First-principles data

## monoclinic Cu2IrO5 [C2/c]
r2SCAN results
volume per atom: 10.2 Å3/atom

## cubic Ag2CrSi [F-43m]
r2SCAN results
density: 7.66 g/cm3
energy relative to competing phases: 364 meV atom⁻¹
crystal binding energy relative to isolated atoms: 3.23 eV per atom
DOS at EF: 0.33 per eV per atom

## Ga2Te3 [Imm2]
r2SCAN results
density: 5.37 g/cm3
energy relative to competing phases: 10 meV atom⁻¹
crystal binding energy relative to isolated atoms: 2.89 eV per atom
measured: Ga2Te3 (F-43m): cohesive energy 3.04 eV per atom (heats of formation); Ga2Te3 (sphalerite, F-43m): density 5.75 g/cm³

## orthorhombic Li2Ca9Ni2Pd5N4 [Pmm2], compare: mixture
RPBE against the same mixture relaxed again results
E_RPBE(compound) − E_RPBE(competing-phase mixture): 44 meV atom⁻¹

## orthorhombic ScZrF7 [Imm2]
r2SCAN+rVV10 results
density: 3.56 g/cm3
crystal binding energy relative to isolated atoms: 5.97 eV per atom

## (0001)-oriented rhombohedral Ta2AsTe2 surface [R-3m]
PBEsol results
workfunction: 4.42 eV

## trigonal Ti3NiCu2 [P-3m1], double counting: fixed, bands: pbesol, kelvin: 600
PBEsol+DMFT at 600 K with a fixed double counting, paramagnetic results
DMFT-calculated electronic gap of the paramagnet: 0.0 eV
mass enhancement m*/m from DFT+DMFT: 1.33
linear specific-heat coefficient γ (DMFT, per f.u.): 29.3 mJ/(mol K²)
largest long-time local moment (z component, paramagnetic DMFT): 0.37 μ_B
largest DMFT instantaneous local moment m_inst along the spin quantisation axis: 1.69 μ_B

## (111)-oriented tetragonal Mn7Pd9 surface [I4/mmm]
r2SCAN results
workfunction: 4.56 eV

## SrCuIn5 [I4mm]
r2SCAN results
ΔEf: -0.30 eV per atom

## tetragonal W4Ge3 [P4/nmm]
r2SCAN results
ΔEf: 0.11 eV per atom

## cubic VFeRhGa [F-43m]
revTPSS results
ΔEf: -0.42 eV per atom

## monoclinic RhHfO2(BO3) [P2_1/c]
r2SCAN results
ΔEf: -2.44 eV per atom

## (213)-oriented tetragonal Hg2TeI2 surface [I-42d]
r2SCAN+rVV10 results
E_surf: 0.13 J m-2

## orthorhombic Hf2TiN4 [Pnma]
r2SCAN results
ΔEf: -1.77 eV per atom

## Co2MnSi [Cmcm], (221) surface
r2SCAN results
workfunction: 4.69 eV

## hexagonal VMoN2 [P6_3/mmc], spin-paired calculation
r2SCAN results
ΔEf: -0.93 eV per atom

## tetragonal V2CoH6 [I4/mmm]
r2SCAN results
ΔEf: -0.14 eV per atom

## monoclinic LaBiPdS5 [P2_1]
r2SCAN+rVV10 results
density: 5.87 g/cm3
energy relative to competing phases: 65 meV atom⁻¹
crystal binding energy relative to isolated atoms: 4.34 eV per atom

## Mg3O2(SeO3) [P-1]
r2SCAN+rVV10 results
ΔEf: -2.18 eV per atom

## cubic ordered Cs1.75Li1.25As7 [Fd-3m]
HSE06 results
computed direct gap Eg^dir: 1.85 eV
density: 3.06 g/cm3

## cubic Na2VCoH6 [Fm-3m]
r2SCAN+rVV10 results
net spin moment: 0.40 μB/atom

## CoInSn2 [P4/nmm]
r2SCAN results
density: 7.93 g/cm3
energy relative to competing phases: 74 meV atom⁻¹
crystal binding energy relative to isolated atoms: 3.34 eV per atom
DOS at EF: 0.64 per eV per atom

## LaF3 [Pm-3n]
r2SCAN results
volume per atom: 12.4 Å3/atom
measured: LaF3 (P-3c1): volume 13.69 Å³/atom (diffraction)

## tetragonal VCu2Zn [P4/m]
r2SCAN results
density: 8.05 g/cm3
energy relative to competing phases: 56 meV atom⁻¹
crystal binding energy relative to isolated atoms: 3.49 eV per atom
DOS at EF: 0.47 per eV per atom